Crystal	Symmetry	System	experimental value	Theory	Remark	Highest optical phonon frequency at Γ [cm⁻¹]
CdHgSeTe	P3m1	-	-	PET-OMAD-S (machine-learned potential)	without LO-TO splitting	172
ordered In$_{0.5}$Al$_{0.5}$Sb	P3m1	-	-	GGA-PBEsol	without LO-TO splitting	305
SrAg$_2$Si$_2$	I4/mmm	-	-	GGA-PBEsol	without LO-TO splitting	404
SiTiC	Cmmm	-	-	PET-MAD-S 1.6 (machine-learned potential)	without LO-TO splitting	753
ordered Hf$_{0.5}$Ti$_{0.5}$Si$_2$	F222	-	-	GGA-PBEsol	without LO-TO splitting	406
D022 TaAl$_3$	-	-3.6% biaxial strain in (110), no Poisson relaxation	-	PET-OMAD-S (machine-learned potential)	without LO-TO splitting	416
beta-PbF$_2$	-	-	highest zone-centre phonon 257 cm⁻¹ (300 K, Raman scattering)	r2SCAN+rVV10	without LO-TO splitting	257
alpha-Ti	-	under biaxial strain of +1.6% in the (0001) plane	-	r²SCAN	without LO-TO splitting	185
2H-SiC	-	at 6 GPa	SiC (3-layer polytype, F-43m) at ambient pressure: highest zone-centre phonon 795 cm⁻¹ (Raman)	GGA-PBE	without LO-TO splitting	842
TaVC$_2$	P$\bar{6}$m2	-	-	PET-OMat-S (machine-learned potential)	without LO-TO splitting	723
half-Heusler TaFeSb	F-43m	-	-	PET-OMAD-S (machine-learned potential)	without LO-TO splitting	261
Ba2CuO2Cl	R-3m	-	-	PET-OMAD-S (machine-learned potential)	without LO-TO splitting	641